{"compound": "Ag6SnGe", "space_group": "Pmm2", "method": "PET-OMAD-S (machine-learned potential)", "mean atomic volume [Å3/atom]": 17.4}
{"compound": "Sc2Se2Te", "space_group": "R3m", "method": "rev-vdW-DF2", "mean atomic volume [Å3/atom]": 25.4}
{"compound": "KScHf2O6", "space_group": "I-42m", "method": "PBEsol", "mean atomic volume [Å3/atom]": 12.4}
{"compound": "TaPbS2", "space_group": "P6_3/mmc", "method": "PET-OMAD-S (machine-learned potential)", "mean atomic volume [Å3/atom]": 21.3}
{"compound": "Zn2AsBr", "space_group": "R3m", "system": "+0.75% axial strain in the [11-20] direction", "method": "r²SCAN", "mean atomic volume [Å3/atom]": 25.7}
{"compound": "PbSnSSe", "space_group": "P4/mmm", "method": "PET-OMat-S (machine-learned potential)", "mean atomic volume [Å3/atom]": 27.6}
{"compound": "LaBiGa2O6", "space_group": "P-3m1", "method": "SevenNet-0 (machine-learned potential)", "mean atomic volume [Å3/atom]": 14.2}
{"compound": "Sn2CSi5", "space_group": "Cmm2", "method": "MACE-MPA-0 (machine-learned potential)", "mean atomic volume [Å3/atom]": 20.7}
{"compound": "MnFeAs", "space_group": "P-62m", "method": "PBE", "mean atomic volume [Å3/atom]": 13.1, "measured": "volume 13.38 Å³/atom (diffraction)"}
{"compound": "Hf2ZrTiO8", "space_group": "Pmm2", "method": "PBEsol", "mean atomic volume [Å3/atom]": 10.7}
{"compound": "Pb2Zn3SeTe4", "space_group": "Imm2", "method": "PET-MAD-S 1.6 (machine-learned potential)", "mean atomic volume [Å3/atom]": 33.6}
{"compound": "ordered In0.5Ga0.5As", "space_group": "P3m1", "method": "GFN1-xTB (tight binding)", "mean atomic volume [Å3/atom]": 25.2}